First-principles data

| formula | symmetry | functional | atomic volume [A^3/atom] | experiment |
|---|---|---|---|---|
| LaRh2Si2 | #139 | DFT (PBEsol) | 17 | - |
| KH2N | #18 | DFT (r2SCAN) | 13 | KH2N (P21/m): volume = 13.86 Å³/atom (diffraction) |
| Cd4Sn2Se3S5 | #6 | DFT (r2SCAN) | 28 | - |
| La2PtSi | #11 | DFT (PBEsol) | 25 | - |
| Ca2TeF2 | Fmmm | DFT (r2SCAN) | 20 | - |
| BaAg2GeS4 | #23 | hybrid DFT (HSE06) | 24 | BaAg2GeS4 (I-42m): volume = 23.36 Å³/atom (diffraction) |
| SrZn2Sn2 | P21/m | DFT (r2SCAN) | 24 | - |
| TlAlPo2 | #140 | vdW-DF-cx | 33 | - |
| CoCu3In6 | #156 | DFT (PBEsol) | 18 | - |
| Zr4FeGa | #124 | DFT (PBEsol) | 19 | - |
| K2RbTlCd2Si2S8 | P222 | hybrid DFT (HSE06) | 25 | - |
| Cs2PtTe2 | C2/m | DFT (r2SCAN) | 39 | - |